Simulation summary

1. CdI2-type VCl2 (#164): HSEsol (remark: not the ground state) largest spin moment on one atom 2.523 μB
2. wurtzite InN (P63mc): B3LYP calculated band gap 0.97 eV [observed: band gap = 0.7 eV (photoluminescence)]
3. cubic C1 Co3 Li1 (#221): DFT (PBE) (remark: without LO-TO splitting) highest zone-center phonon 642 cm-1
4. rhombohedral Ga1 In1 S1 Se1 (#160), -1.5% [11-20] uniaxial strain: DFT-LDA calculated smallest direct gap 0.792 eV
5. monoclinic Ge3 O8 Si1 (#12), [100]–[010] shear strain: +0.75%: rigid-ion Morse (force field) energy relative to the unstrained cell 0.257 meV/atom, shear stress 1.205 GPa
6. AuTlI4 (P21/c), +1% biaxial strain in the (001) plane: rev-vdW-DF2 (remark: doubtful: the gap is so narrow that the bands may be crossed or inverted) calculated band gap 0.13 eV
7. orthorhombic F2 Fe1 Nb1 O3 (#63): r2SCAN meta-GGA largest spin moment on one atom 4.190 μB
8. tetragonal B2 Ga3 N5 (#119): DFT-LDA (remark: doubtful: it includes the strain energy of another functional's geometry) formation energy -0.82 eV/atom
9. tetragonal Ag1 Nb1 (#129): DFT (PBE) volume 18.3 Å³/atom
10. orthorhombic Fe5 Ni3 (#65): SevenNet-0 (machine-learned potential) (remark: without LO-TO splitting) highest zone-center phonon 306 cm-1
11. rhombohedral Ag1 Nb1 O3 (#161): DFT (PBE) energy relative to the Pm-3m structure -28.65 meV/atom
12. W3MoO12 (P4/mmm): PET-OMat-S (machine-learned potential) elastic constant C44 67.82 GPa
13. WMoO4 (P-3m1): DFT-LDA electron effective mass 0.65 m_e
14. rhombohedral Be1 Mg1 Se2 (#166): DFT (PBEsol) density 4.601 g/cm³, mean distance to the nearest neighbour 2.535 Å, lattice constant a 3.630 Å, lattice constant c 18.15 Å, mean distance from the Be site to its 6 nearest neighbours 2.482 Å
15. hexagonal Ag1 Cu2 Sn1 (#187), biaxially strained by -0.8% in the (0001) plane: DFT-LDA volume 16.8 Å³/atom
16. alumotantite (AlTaO4), biaxially strained by +0.5% in the (010) plane: DFT (PBEsol) volume 10.1 Å³/atom [observed: unstrained AlTaO4 (Pbcn): volume = 10.06 Å³/atom (diffraction)]
17. Mo2S2SeTe (P3m1), -2% biaxial strain in the (0001) plane: rev-vdW-DF2 volume 19.7 Å³/atom
18. monoclinic Mo1 W1 (#12), +1% [010] uniaxial strain: DFT (PBEsol) lattice constant a 5.421 Å, lattice constant b 17.94 Å, lattice constant c 2.718 Å, density 14.92 g/cm³, mean distance to the nearest neighbour 2.710 Å, shortest distance from W to its first shell of neighbours 2.711 Å
19. monoclinic B4 Fe1 Pt3 (#6): PET-OMat-S (machine-learned potential) (remark: without LO-TO splitting) highest zone-center phonon 788 cm-1
20. tetragonal Mg1 O4 Sn3 (#99), in the unit cell of CdSn3O4: PBE+D3(BJ) mean distance to the nearest neighbour 2.159 Å, mean distance from the Mg site to its 4 nearest neighbours 1.998 Å
21. wurtzite AlN, -0.8% [11-20] uniaxial strain: PBE+D3(BJ) electron effective mass 0.35 m_e
22. tetragonal Mg2 S1 Se1 (#115): WC calculated smallest direct gap 2.688 eV
23. tetragonal N2 Nb1 Zr1 (#123): DFT (PBE) lowest optical phonon at the zone centre (negative if imaginary) 151.4 cm⁻¹
24. trigonal Al4 N3 Sb1 (#156): DFT-LDA (remark: doubtful: it includes the strain energy of another functional's geometry) formation energy -0.85 eV/atom
25. zinc-blende ZnSe (F-43m): DFT (PBE) calculated smallest direct gap 1.145 eV [observed: band gap = 2.7 eV (bulk)]
26. S1 Se1 W1, isolated sheet, -1.6% in-plane biaxial strain: DFT (PBEsol) calculated smallest direct gap 2.073 eV
27. orthorhombic Al4 Au1 V2 (#63): DFT (PBE) calculated gap between filled and empty bands at the mesh's k-points, which can be wider than the band gap (0 if under 0.1 eV) 0.00 eV
28. tetragonal O4 Sn3 Zn1 (#99): revTPSS calculated smallest direct gap 1.333 eV
29. In3P2Sb (P3m1): PET-OMAD-S (machine-learned potential) shear modulus (Hill average) 24.43 GPa, Young's modulus (Hill average) 63.63 GPa, elastic constant C11 86.84 GPa, elastic constant C12 37.56 GPa, elastic constant C13 32.12 GPa, elastic constant C33 106.1 GPa
30. tetragonal Ga1 Mg1 Zn1 (#119): DFT (PBEsol) density of states within about 0.2 eV of the Fermi level 0.463 states/eV per atom, mean Fermi velocity 11.19 10⁵ m/s
31. trigonal Al1 N3 Sc2 (#164): r2SCAN meta-GGA (remark: doubtful: it includes the strain energy of another functional's geometry) formation energy -1.90 eV/atom
32. tetragonal Mg1 O2 Zn1 (#115), biaxially strained by +1% in the (001) plane: HSE06 hybrid DFT calculated smallest direct gap 3.409 eV [observed: Mg1 O2 Zn1 (alloy, P63mc): band gap = 4.5 eV (film)]